Simulation summary

According to GFN1-xTB (tight binding), tetragonal Al2PAs (space group P-4m2, No. 115) (on the lattice of Ga2PAs) has a bulk modulus B0 of 46 GPa. According to DFT-PBE, rhombohedral ZnSiS3 (space group R3c, No. 161) has a bulk modulus B0 of 77 GPa. According to DFT (LDA), wurtzite InN has a bulk modulus B0 of 146 GPa. In the lab, it shows a bulk modulus of 126 GPa (wurtzite). At the r²SCAN+rVV10 level, galena (PbS) shows a bulk modulus B0 of 63 GPa. Experimentally, it has a bulk modulus of 51 GPa (alpha, rock salt (B1), angle-dispersive powder XRD in DAC). According to non-SCC DFTB (tight binding), 3C-SiC has a bulk modulus B0 of 199 GPa. Measurements on it find a bulk modulus of 221 GPa (zinc-blende (B3, 3C), powder, 300 K, in situ synchrotron XRD). At the DFT-PBE level, rhombohedral SbNiO3 (space group R3, No. 146) shows a bulk modulus B0 of 144 GPa. According to MACE-MPA-0 (machine-learned potential), BiTiO3 (space group R3m) has a bulk modulus B0 of 108 GPa. At the MACE-MPA-0 (machine-learned potential) level, rhombohedral RbBiO2 (space group R-3m, No. 166) shows a bulk modulus B0 of 65 GPa. At the PET-OMat-S (machine-learned potential) level, cubic Ti2CrPt (space group Fm-3m, No. 225) (on the lattice of Ti2MoPt) shows a bulk modulus B0 of 142 GPa. According to DFT-PBEsol, Sc2InAlN4 (space group Pmmm) has a bulk modulus B0 of 209 GPa. At the MACE-MPA-0 (machine-learned potential) level, monoclinic HfTiNb2N4 (space group P2/m, No. 10) shows a bulk modulus B0 of 292 GPa. According to MACE-MPA-0 (machine-learned potential), tetragonal Sr2TiPbO6 (space group P4/mmm, No. 123) has a bulk modulus B0 of 131 GPa. At the DFT-PBEsol level, cubic Ru (space group Fm-3m, No. 225) shows a bulk modulus B0 of 343 GPa. Experiment gives Ru (P63/mmc) a bulk modulus of 320.8 GPa (300 K). According to PBE+D3(BJ), trigonal TiSe2 (space group P-3m1, No. 164) (on the lattice of SnSe2) has a bulk modulus B0 of 9 GPa. At the SevenNet-0 (machine-learned potential) level, trigonal ZrSiC2 (space group P3m1, No. 156) shows a bulk modulus B0 of 191 GPa. At the PET-OMat-S (machine-learned potential) level, monoclinic Ti3VSi3Ge (space group Pm, No. 6) shows a bulk modulus B0 of 143 GPa. According to MACE-MPA-0 (machine-learned potential), Ru2Ni5Ge2Si2 (space group P3m1) has a bulk modulus B0 of 168 GPa. At the MACE-MPA-0 (machine-learned potential) level, orthorhombic ZrNb (space group Cmmm, No. 65) shows a bulk modulus B0 of 112 GPa. According to DFT-PBE, wurtzite BP (space group P63mc) has a bulk modulus B0 of 162 GPa. In experiments on BP (F-43m), the bulk modulus is 172 GPa. At the MACE-MPA-0 (machine-learned potential) level, tetragonal BaAl2SnO6 (space group P4/mmm, No. 123) shows a bulk modulus B0 of 164 GPa. At the PET-OMAD-S (machine-learned potential) level, trigonal HgZn3S2Se2 (space group P3m1, No. 156) shows a bulk modulus B0 of 63 GPa. According to Stillinger-Weber (force field), CdHgZn2S4 (space group P3m1) has a bulk modulus B0 of 83 GPa. At the DFT-PBE level, cubic HfPtSi (space group F-43m, No. 216) shows a bulk modulus B0 of 163 GPa. At the MACE-MPA-0 (machine-learned potential) level, MnCo2Pt3Ni2 (space group P4mm) shows a bulk modulus B0 of 188 GPa. According to PET-OMat-S (machine-learned potential), orthorhombic SrTiNi2Zn (space group Amm2, No. 38) has a bulk modulus B0 of 52 GPa. At the MACE-MPA-0 (machine-learned potential) level, BaSrNb2O6 (space group P4/mmm) shows a bulk modulus B0 of 163 GPa. At the DFT (r2SCAN) level, fluorite-type LuH2 (space group Fm-3m, No. 225) shows a bulk modulus B0 of 97 GPa. According to DFT (LDA), tetragonal YInN2 (space group P4/mmm, No. 123) has a bulk modulus B0 of 173 GPa. According to DFT-PBEsol, cubic CsCdCl3 has a bulk modulus B0 of 36 GPa. At the SevenNet-l3i5 (machine-learned potential) level, tetragonal FeMn2Ni (space group P4/mmm, No. 123) (remark: not the ground state; doubtful: it relaxed to a cell whose proportions differ from the given one's by over 8%) shows a bulk modulus B0 of 423 GPa. According to DFT (LDA), AsPSeTe2 (space group R3m) has a bulk modulus B0 of 44 GPa. According to Stillinger-Weber (force field), orthorhombic CdHg3SeTe3 (space group Pmm2, No. 25) has a bulk modulus B0 of 45 GPa.